DFT results

Formula & Space group & System & experiment & Functional & Remark & Result \\
\hline
La2PtCu & Amm2 & - & - & PET-OMat-S (machine-learned potential) & - & volume 25.4 Å³ per atom \\
YInBr6 & C2 & - & - & r²SCAN+rVV10 & - & volume 32.6 Å³ per atom \\
VNO2F6 & Cmmm & - & - & vdW-DF2 & doubtful & hole mass (harmonic mean over directions) 5.359 m_e \\
K2NaSc3Se6 & Cm & - & - & vdW-DF3-opt2 & doubtful: it includes the strain energy of another functional's geometry & energy of mixing from KScSe2 and NaScSe2 in the R3m structure 9.582 meV/atom \\
anticotunnite Li2O & - & - & - & WC & doubtful: it includes the strain energy of another functional's geometry & energy relative to the Fm-3m structure 78.48 meV/atom \\
infinite-layer SrCuO2 & P4/mmm & +2.25% shear deformation between [110] and [001] & unstrained SrCuO2 (Cmcm): band gap = 1.42 eV (single crystal, 300 K, polarized absorption) & vdW-DF-cx & - & computed band gap 0.00 eV \\
Rb2PdAsP & P21/m & - & - & GGA-PBEsol & doubtful & static dielectric constant 12.4 \\
NiRhF6 & R-3 & - & - & CHGNet 0.3.0 (machine-learned potential) & without LO-TO splitting & highest zone-center phonon frequency 510 cm⁻¹ \\
KAgF6 & R-3m & P = 6 GPa & - & r²SCAN+D4 & - & computed band gap 1.73 eV \\
YTe & P4/nmm & - & - & r²SCAN & - & density 6.146 g/cm³; mean distance to the nearest neighbour 3.081 Å; lattice constant a 4.267 Å; lattice constant c 6.426 Å; mean distance from the Y site to its 10 nearest neighbours 3.433 Å \\
AgGaBr2I2 & P1 & - & - & HSE06 & - & computed band gap 3.69 eV \\
Ca2HfZrSbP3 & Pm & +1% (001) biaxial strain, out-of-plane dimension fixed & - & HSE03+SOC & - & density of states within about 0.2 eV of the Fermi level 0.117 states/eV per atom; energy relative to the unstrained cell 2.492 meV/atom; mean in-plane stress, positive in tension 1.736 GPa \\
MnNiPdS6 & P312 & - & - & HSE06 & not the ground state & largest spin moment on one atom 3.312 μB \\
YPdP & F-43m & - & - & r²SCAN & - & computed band gap 0.69 eV \\
Sr2ZrTiO6 & C2/m & -1.6% (001) biaxial strain & - & r²SCAN+D3(BJ)-ATM & without LO-TO splitting & highest zone-center phonon frequency 842 cm⁻¹ \\
RbTlPdF3Br & Pm & - & - & r²SCAN+SOC & - & formation energy -1.80 eV per atom \\
In3AlP2As2 & Amm2 & +0.5% uniaxial strain parallel to [001] & - & PET-OMAD-S (machine-learned potential) & without LO-TO splitting & highest zone-center phonon frequency 363 cm⁻¹ \\
RhIn2 & Cmc2_1 & -3% uniaxial strain parallel to [001] & - & r²SCAN & - & lattice constant a 3.046 Å; lattice constant b 13.42 Å; lattice constant c 6.459 Å; density 8.367 g/cm³; mean distance to the nearest neighbour 2.661 Å; shortest distance from In to its first shell of neighbours 2.645 Å \\
TaIrSi & F-43m & - & - & r²SCAN & - & computed smallest direct gap 1.732 eV \\
Pb2AlTaO6 & Fm-3m & - & - & LDA & - & shear modulus (Hill average) 104.7 GPa; Young's modulus (Hill average) 268.0 GPa; elastic constant C11 326.0 GPa; elastic constant C12 141.9 GPa; elastic constant C44 114.0 GPa \\
Cu2CdSiSeSTe2 & P1 & - & - & HSE06 & - & mean distance from Se to its 4 nearest neighbours 2.480 Å \\
VRuCu2 & P4/mmm & - & - & HISS & without LO-TO splitting & highest zone-center phonon frequency 272 cm⁻¹ \\
RbKCaH4 & I4mm & +3.6% shear deformation between [001] and [100] & - & r²SCAN & - & mean distance to the nearest neighbour 2.409 Å; shortest distance from Rb to its first shell of neighbours 2.801 Å; longest distance from Rb to its first shell of neighbours 3.155 Å \\
MgPb4S5 & Immm & - & - & r²SCAN & - & elastic Debye temperature 223.6 K \\